According to r2SCAN+rVV10, LiBeP in No. 216 has a formation energy from the elements of -0.58 eV atom⁻¹.
According to DFT-r2SCAN, Ag₃Ir(CN)₆ in No. 8 (remark: without LO-TO splitting) has a highest-frequency Γ mode without LO–TO splitting of 2301 cm-1.
According to the Bethe-Salpeter equation (on r2SCAN's bands, from HSE06's gap), KCl₃·2H₂O in No. 2 (gap: HSE06) has a first optically allowed excitonic transition energy (using the HSE06 bandgap) of 2.21 eV.
At the r2SCAN+rVV10 level, CsCaICl2 in I4/mcm shows a ρ of 3.51 g/cc, an energy above the lowest-energy combination of other phases of 36 meV/atom and a crystal binding energy relative to isolated atoms of 3.80 eV atom⁻¹.
At the DFT-r2SCAN level, LuHfN₂ in No. 166 shows a magnetic moment of 0.00 Bohr magnetons per atom.
At the r2SCAN, of the electrons alone, at long wavelengths level, Na₂LiVS₄ in No. 121 shows an index of refraction of 2.392 and a birefringence of 0.029.
According to PBEsol, Reuss's bound at 300 K, Zr2CuSb3 in P-4m2 has a B_R (300 K, PBEsol) of 99.3 GPa.
According to r2SCAN, averaged at 300 K, CaMg2Sb2 in P-3m1 has an average effective mass of holes of 0.32 mₑ.
At the DFT-PBEsol level, LiNiRhGe in F-43m shows an intrinsic resistivity at 300 K of 8.3 μΩ cm.
At the DFT-r2SCAN level, Sr₂RhH₄ in No. 139 shows a cell volume per atom of 15.4 Å³/atom.
At the DFT-r2SCAN level, KHg(CO₃)F in No. 174 shows a magnetic moment of 0.00 Bohr magnetons per atom.
At the r2SCAN+rVV10 level, La₃Au₂Sb₃ in No. 187 shows a ρ of 8.42 g/cc, a crystal binding energy relative to isolated atoms of 4.77 eV atom⁻¹ and a D(E_F) of 0.025 per eV per atom.
According to DFT-HSE06, γ-TeO2 in P212121 (remark: without LO-TO splitting) has a highest-frequency Γ mode without LO–TO splitting of 843 cm-1. As measured, TeO2 (alpha-TeO2 tetragonal, P41212) has a highest zone-centre phonon of 784 cm⁻¹ (single crystal, polarized Raman).
At the DFT-r2SCAN level, Rb₃AsSe₄ in No. 161 shows a ρ of 3.79 g/cc, an energy above the lowest-energy combination of other phases of 25 meV/atom and a crystal binding energy relative to isolated atoms of 2.87 eV atom⁻¹.
According to r2SCAN+rVV10, spinel MgSc₂Se₄ has a m_e* of 0.57 mₑ.
At the DFT-r2SCAN level, orthorhombic Bi₂S₃ shows an optical dielectric constant of 11.89. When it is measured, the electronic permittivity is 10.9 (orthorhombic).
At the r2SCAN+rVV10 level, Pb₂OS in No. 11 shows a frequency of the lowest-lying optic mode at the zone centre of 44 cm-1 and a maximum phonon frequency ω_max at Γ (with NAC) of 429 cm-1.
At the a constant relaxation time in r2SCAN with spin-orbit coupling level, CsK2Sb in Fm-3m (temperature: 600, doping: 21) shows a Seebeck coefficient at 600 K and an electron concentration of 10²¹ cm⁻³ in the constant relaxation time approximation of -59 μV/K and a thermopower at 600 K for hole doping of 10²¹ cm⁻³ within the constant scattering time approximation of 144 μV/K.
At the r2SCAN+D4 level, CuGeSe2Br in P21/m shows a ρ of 4.90 g/cc and a D(E_F) of 0.095 per eV per atom.
According to DFT-HSE06, NaMgF3 in R3c has a calculated VBM–CBM gap of 9.16 eV.
According to r2SCAN+rVV10, Hg₄TaCl₆ in No. 6 has a formation energy from the elements of -1.05 eV atom⁻¹.
According to HSE06+D3, La2GeI2 in R-3m has a cell volume per atom of 35.5 Å³/atom. In the lab, La2GeI2 (R-3m) shows a volume of 37.51 Å³/atom (diffraction).
At the r2SCAN+rVV10 level, Tc₄C in No. 164 shows a magnetic moment of 0.00 Bohr magnetons per atom.
According to r2SCAN+rVV10, RbKI₃ in No. 8 has a photon-energy span of the optically clear window above the lowest-lying plasmon mode of 2.05 eV, a width of the photon-energy interval showing hyperbolic behaviour of 2.75 eV, a chroma C* of 3, a L* value of 67, a CIE a* of -1 and a CIE 1976 colour parameter b* of 3.
At the a learned potential, Reuss's bound at 300 K, on a structure that the potential relaxed and DFT didn't level, Hf2NbZn in Fm-3m shows a bulk modulus in the Reuss approximation at 300 K computed with a machine-learned force field of 119 GPa.
According to DFT-r2SCAN, BaMg₃In in No. 107 has a formation energy from the elements of -0.21 eV atom⁻¹.
According to DFT-r2SCAN, ZnInCl3 in R3m has a ρ of 4.03 g/cc and a crystal binding energy relative to isolated atoms of 2.71 eV atom⁻¹.
At the r2SCAN+U level, CoO₂H in No. 58 shows a ρ of 5.61 g/cc and an energy above the lowest-energy combination of other phases of 20 meV/atom. Experimentally, CoO2H (NaHF2 type, R-3m) has a density of 4.92 g/cm³ (X-ray density, X-ray powder diffraction).
At the DFT-r2SCAN level, TiRhGa in No. 216 shows a volume-normalized absorption cross-section of a small spherical particle in water, averaged over λ = 700–1350 nm of 5.1 μm² per μm³ and a volume-normalized absorption cross-section of a small spherical particle in water, averaged over λ = 400–700 nm of 13.4 μm² per μm³.
According to DFT-r2SCAN, Mg₂Ga in No. 141 has a width of the photon-energy interval showing hyperbolic behaviour of 0.00 eV, a chroma C* of 1, a L* value of 93, a CIE a* of 0.00, a CIE 1976 colour parameter b* of 0.00 and a plasma energy (minimum over polarisation directions) of 5.33 eV.
At the DFT-r2SCAN level, La₂ZnNiO₆ in No. 148 shows a cell volume per atom of 11.5 Å³/atom.
According to DFT-r2SCAN, K₅AuO₂I₂ in No. 55 (temperature: 300) has a lattice contribution to the thermal conductivity at 300 K, maximized over direction (Boltzmann equation, r2SCAN functional) of 0.97 W/(m·K), an isotopically pure average lattice thermal conductivity at 300 K (r2SCAN, BTE) of 0.91 W/(m·K), a four-phonon scattering fraction for heat-carrying modes at 300 K from the Boltzmann transport equation with r2SCAN of 11 % and a cutoff MFP giving half of the total lattice thermal conductivity at 300 K by the BTE with the r2SCAN meta-GGA of 11.9 nm.